Computed values

[DFT (PBE)] Ba2ErInSe3S2 (space group Cmc2_1) (remark: 4f moments left out): net moment = 0.00 μB per atom
[r2SCAN meta-GGA] intermetallic Sr2Pd2Al (space group Fdd2): net moment = 0.00 μB per atom
[HSE06 hybrid DFT] Ca3Y4Te9 (space group R-3m): calculated least direct gap = 2.47 eV
[r²SCAN+rVV10] Zn2SnS4 (space group I-42m): density = 4.07 g/cm³, energy above competing phases = 49 meV/atom, cohesive energy = 3.46 eV/atom
[r²SCAN+U] Ni4CoO8 (space group C2/m) (remark: the magnetic order is undecided): largest atomic moment = 1.67 μB, magnetisation = 0.09 T, lead of parallel spins over the best other order = -2 meV per magnetic atom
[HSE06 hybrid DFT] Ba4HfSb2Se2S (space group R3m): net moment = 0.00 μB per atom
[r2SCAN meta-GGA] ThFe2Co3 (space group P6/mmm): largest atomic moment = 2.78 μB, magnetisation = 1.22 T, size of the spin polarisation at Fermi level = 48 %, lead of parallel spins over the best other order = 95 meV per magnetic atom
[r²SCAN+D4] SiCH5Br (space group Cmc2_1): net moment = 0.00 μB per atom
[a fit to the RPA's screening (on r²SCAN's bands)] LiBO2 (space group Cc): inverse range of the screening = 1.52 Å⁻¹
[r2SCAN meta-GGA] KLiSi2O5 (space group Cm): volume = 13.4 Å³ per atom [experiment: KLiSi2O5 (P21): volume = 12.99 Å³/atom (150 K, diffraction)]
[r2SCAN meta-GGA] KPtAs (space group P-6m2): volume = 26.0 Å³ per atom
[DFT (PBE)] intermetallic GdRh2Zn (space group Fm-3m): net moment = 0.00 μB per atom